In4AlAs5 in R3m by PBEsol -> bulk elastic modulus 58 GPa
hexagonal tungsten dinitride in #194 by PET-OMAD-S (machine-learned potential) -> bulk elastic modulus 354 GPa
cubic Mn2 Ni1 Te4 in #227 by SevenNet-l3i5 (machine-learned potential) -> bulk elastic modulus 44 GPa
GaAlN2 in P3m1 by r2SCAN -> bulk elastic modulus 204 GPa
cubic Au4 Ni1 in #229 by PET-OMat-S (machine-learned potential) -> bulk elastic modulus 111 GPa
calomel (mercurous chloride) by LDA -> bulk elastic modulus 32 GPa [observed: bulk modulus 20.94 GPa (tetragonal, single crystal, 298 K, adiabatic, Hill average from single-crystal elastic constants, ultrasonic pulse)]
B2 YZn in Pm-3m by r2SCAN -> bulk elastic modulus 66 GPa [observed: bulk modulus 62 GPa]
Cr in Im-3m by PBEsol -> bulk elastic modulus 285 GPa [observed: bulk modulus 160 GPa (298 K)]
trigonal Hg2 Mg1 Se1 Te2 in #156, cell parameters taken from MgCd2SeTe2 by r2SCAN -> bulk elastic modulus 44 GPa
InGaAlP3 in P3m1 by PET-OMat-S (machine-learned potential) -> bulk elastic modulus 71 GPa
trigonal Hf1 Mo1 N4 Ti2 in #156 by PET-MAD-S 1.6 (machine-learned potential) -> bulk elastic modulus 247 GPa
orthorhombic Ga1 In2 P1 Sb2 in #44 by MACE-MPA-0 (machine-learned potential) -> bulk elastic modulus 49 GPa
HfZrNb4 in F-43m by PET-OMat-S (machine-learned potential) -> bulk elastic modulus 137 GPa
rock salt scandium arsenide by BLYP -> bulk elastic modulus 78 GPa
Li4Au2AgAl in R-3m by MACE-MPA-0 (machine-learned potential) -> bulk elastic modulus 53 GPa
tetragonal ordered GaP0.8As0.2 in #82 by r2SCAN -> bulk elastic modulus 85 GPa
AlB4Sb5 in R3m by PET-MAD-S 1.6 (machine-learned potential) -> bulk elastic modulus 86 GPa
rhombohedral ordered Al0.5InGa0.5O3 in #146 by SevenNet-l3i5 (machine-learned potential) -> bulk elastic modulus 162 GPa
orthorhombic Cd3 Se1 Te2 in #44 by PET-MAD-S 1.6 (machine-learned potential) -> bulk elastic modulus 40 GPa
trigonal Ag2 As1 I1 Pb1 in #156 by PBEsol -> bulk elastic modulus 40 GPa
orthorhombic In1 Na1 O4 Sn1 in #26 by SevenNet-l3i5 (machine-learned potential) -> bulk elastic modulus 81 GPa
ZrSi2C3 in P63mc by SevenNet-0 (machine-learned potential) -> bulk elastic modulus 195 GPa
trigonal Pt2 S6 Sn1 in #162 by rev-vdW-DF2 -> bulk elastic modulus 40 GPa
B20 cobalt monosilicide by PET-OMAD-S (machine-learned potential) -> bulk elastic modulus 226 GPa [observed: bulk modulus 207 GPa]